Simulation summary

Crystal	Space group	Case	Functional	Remark	Result	measured
PdSe2 (palladium diselenide)	Fd-3m	-	LDA	-	electronic DOS in a window of about ±0.4 eV centered on the Fermi energy 0.321 states/eV per atom	-
Cs2CdAsH	P21/m	-	mBJ	-	photon energy at which the absorption coefficient reaches 10 μm⁻¹ 2.529 eV; optical reflectivity at a wavelength of 589 nm 19.81 %; refractive index at 589 nm 2.604; extinction coefficient at 589 nm 0.000; refractive index at 193 nm 1.558; extinction coefficient at 193 nm 1.194	-
Ba2MgSeO6	Fm-3m	+2.4% biaxial strain in the (001) plane, other dimensions held	MACE-MPA-0 (machine-learned potential)	-	ΔE vs. the undeformed cell 11.06 meV/atom; mean in-plane normal stress in the tension-positive convention 5.157 GPa	-
Ru6Zn5P	Immm	-	r2SCAN	-	atomic volume 13 A^3/atom	-
TiCoAgAl	I-4m2	-	EAM (force field)	-	lowest zone-centre optic mode frequency (negative when imaginary) 139.8 cm-1	-
Hf2Ni3CuAl2	P3m1	-	PBEsol	-	E_f -0.6 eV per atom	-
ScGeBiTe4	-	ultrathin sheet, in-plane ε_xx = ε_yy = +1.5%	GW (G0W0 from PBEsol)	-	theoretical band gap 1.3 eV	-
PdP2F12	P-1	-	rev-vdW-DF2	-	atomic volume 13 A^3/atom	-
C10H10FeN4O10	P-1	at a pressure of 3 GPa	LDA+U	-	atomic volume 8 A^3/atom	C10H10FeN4O10 (P-1) at ambient pressure: volume = 10.39 Å³/atom (298 K, diffraction)
Y2CrAlO6	P4/mmm	-	r²SCAN+rVV10	not the ground state	theoretical band gap 1.1 eV	-
BaSnO2	Pmmn	-	rev-vdW-DF2	-	E_f -2.1 eV per atom	-
Zn3PbHg2S6	P1	on the lattice of Zn3CdHg2S6	optB86b-vdW	-	theoretical minimum vertical band gap 1.274 eV	-
Hf3CdHg2Ga6	C2/m	at a pressure of 9 GPa	r2SCAN	-	electronic DOS in a window of about ±0.4 eV centered on the Fermi energy 0.276 states/eV per atom	-
ordered Mg0.5Hg0.5Se0.25Te0.75	P3m1	-	HSE06	-	theoretical minimum vertical band gap 0.576 eV	-
ScSb	Pm-3m	-	rVV10	doubtful: it includes the strain energy of another functional's geometry	E_f -0.5 eV per atom	ScSb (Fm-3m): formation enthalpy = -224 kJ/mol (298 K, direct synthesis calorimetry)
Cu2NiSnO4	P2/m	magnetic moments in a 90° spiral	HSEsol	doubtful: the k-points may have missed a band edge, or a crossing of bands	theoretical band gap 2.0 eV	-
MgCdZnSe3	Imm2	-	r2SCAN	-	modulus of rigidity (Hill average) 19.70 GPa; polycrystalline Young's modulus (Hill) 52.81 GPa; Poisson's ratio (Hill) 0.341; longitudinal wave velocity of the polycrystalline aggregate 4.158 km/s; shear sound speed (polycrystalline) 2.045 km/s	-
Cs2SiF6 (cesium hexafluorosilicate)	Fm-3m	+2% biaxial strain parallel to (111)	evGW0@PBEsol	-	theoretical band gap 11.4 eV	-
β-lithium orthotantalate	-	uniaxial strain ε = -3% along [100]	r2SCAN	-	atomic volume 9 A^3/atom	unstrained Li3TaO4 (C2/c): volume = 9.39 Å³/atom (diffraction)
CoNiCu5	Cm	-	HSE06	-	theoretical band gap 0.0 eV	-
Zr3In2Ga	P4/mmm	-0.75% uniaxial strain along [100]	HSE06	-	atomic volume 21 A^3/atom	-
Y3NiAg2	P4/mmm	-	MACE-MPA-0 (machine-learned potential)	-	E_f -0.3 eV per atom	-
Cu7Cd	Fm-3m	-	MS-PBEl	-	electronic DOS in a window of about ±0.2 eV centered on the Fermi energy 0.313 states/eV per atom	-
Cs4CuHgAs2	C2/m	-	TM	doubtful: it includes the strain energy of another functional's geometry	E_f -0.3 eV per atom	-